Formula	Space group	Case	observed	Method	Remark	Result
Al2B3N3P2	Cm	at 20 GPa	-	HSE03	-	calculated electronic band gap 1.07 eV
ScInO3	R32	-	-	vdW-DF-cx	-	effective mass of electrons 0.35 m_0
Al2O3 (aluminum oxide)	R3m, #160	at 7.5 GPa	Al2O3 (alpha (corundum), R-3c) at ambient pressure: optical gap 8.7 eV (optical absorption)	HSE06@PBE	-	calculated electronic band gap 6.25 eV
ordered In0.75Ga0.25Te0.5Se0.5	-	nanosheet, +2% uniaxial strain in its plane, at right angles to a shortest lattice vector	-	PBE+D3	doubtful	CBM depth below vacuum 4.31 eV
Li4Fe3CoO8	R-3m	+1% uniaxial strain along [0001]	-	DFT-PBE	-	D(E) averaged from about 0.4 eV below to about 0.4 eV above E_F 0.541 states/eV per atom; spin polarisation near the Fermi level 1.59 %; largest atomic spin magnetic moment 3.710 μ_B
La3AgSiS7	P6_3, #173	-1% biaxial strain in the (0001) plane	-	hybrid DFT (HSE06)	-	calculated E_g (direct) 3.127 eV
InGa2N3	Imm2	-	-	HSE03	-	calculated E_g (direct) 1.454 eV
ordered Na0.5Cs0.5Cl0.5I0.5	P4/mmm, #123	-	-	DFT-PBEsol	-	a 5.132 Å; unit-cell parameter c 6.481 Å; D_calc 3.096 g/cm^3; mean NN distance 3.241 Å
ordered W0.5Mo0.5GeSi	P4mm, #99	-	-	SCAN	-	D(E) averaged from about 0.2 eV below to about 0.2 eV above E_F 0.090 states/eV per atom
Fe2CoCu	Pmmm, #47	-	-	DFT-PBEsol	-	total magnetic moment per atom 1.56 μB/atom
Mn3CuAs2	P4mm, #99	+2.4% uniaxial strain along [110]	-	DFT-PBEsol	-	a 3.693 Å; unit-cell parameter c 5.913 Å; D_calc 7.794 g/cm^3; mean NN distance 2.410 Å; minimum distance from As to its nearest neighbors 2.398 Å; maximum distance from As to its first-shell neighbors 2.679 Å
GaTaCGe	P3m1, #156	-	-	MACE-MPA-0 (machine-learned potential)	without LO-TO splitting	top zone-centre optical mode 469 cm⁻¹
CdZnSi2O6	R3	-	-	PBE+D3(BJ)	-	calculated electronic band gap 2.94 eV
YTeCl	P6_3mc, #186	-	-	PBE+D3(BJ)	-	mean atomic volume 30.3 Å³/atom
Ba2ScNbO6	P4/mmm, #123	-	-	HSEsol	-	calculated electronic band gap 1.73 eV
YAuO2	P63/mmc	-1.5% biaxial strain in the (0001) plane	-	HSE06@PBE	-	calculated E_g (direct) 3.504 eV
SrLaGaO4 (strontium lanthanum gallate)	I4mm, #107	-	-	WC	-	effective mass of electrons 0.70 m_0
Ag2O3	Fdd2	-1.5% uniaxial strain along [001], other dimensions held	-	DFT-PBE	-	calculated electronic band gap 0.49 eV
AuCuIn	F-43m, #216	-	-	DFT-PBEsol	-	E_form 0.00 eV/atom
ordered PdNiSi0.5Ge1.5	Pm, #6	+3.6% biaxial strain in the (001) plane, other dimensions held	-	DFT-PBE	-	mean NN distance 2.434 Å; minimum distance from Ge to its nearest neighbors 2.396 Å; maximum distance from Ge to its first-shell neighbors 2.921 Å
CrGaO3	R32	+2.25% biaxial strain in the (0001) plane	-	DFT-PBEsol	-	ε_zz (z normal to the (0001) plane) -2.244 %
WSe2	-	sheet	-	GFN1-xTB (tight binding)	-	effective mass of electrons 0.47 m_0
TiSeTe	P-3m1, #164	-2% biaxial strain in the (0001) plane	-	PBE+D3(BJ)	-	mean atomic volume 23.1 Å³/atom
AuCuSnBi	P2/m, #10	+0.8% uniaxial strain along [010]	-	DFT-PBE	-	D(E) averaged from about 0.2 eV below to about 0.2 eV above E_F 0.403 states/eV per atom; E(ε) − E(0) 0.073 meV/atom
YSc2InN4	Pmm2, #25	-	-	rSCAN	-	calculated E_g (direct) 1.152 eV
W2MoO9	Cmmm, #65	+1.12% shear strain between [001] and [100]	-	PET-MAD-S 1.6 (machine-learned potential)	-	E(ε) − E(0) 0.359 meV/atom; stress in shear 0.686 GPa
PbSrSn2O6	P4/mmm	-	-	DFT-PBE	-	isotropic shear modulus μ (Hill approximation) 83.75 GPa; Hill-averaged Young's modulus 210.5 GPa; energy relative to the I-42m phase 34.92 meV/atom
ordered Ga0.2Al0.8As	Cm, #8	-	-	DFT (r2SCAN)	-	minimum distance from As to its nearest neighbors 2.455 Å; maximum distance from As to its first-shell neighbors 2.461 Å
ordered InTe0.25Se0.5S0.25	R3m, #160	-	-	DFT (LDA)	-	isotropic shear modulus μ (Hill approximation) 16.21 GPa; Hill-averaged Young's modulus 41.89 GPa; C11 68.52 GPa; C12 23.29 GPa; C13 21.13 GPa; C33 42.33 GPa
SnTiO2	R-3m, #166	-	-	DFT-PBEsol	-	⟨v_F⟩ 4.439 10⁵ m/s
InGa2AlP4	P-4m2	-	-	DFT-PBEsol	-	mean atomic volume 21.4 Å³/atom
hexagonal gallium nitride	-	+1% biaxial strain in the (0001) plane	-	GFN1-xTB (tight binding)	-	E(ε) − E(0) 1.721 meV/atom; mean in-plane stress σ_∥ (positive = tensile) 2.090 GPa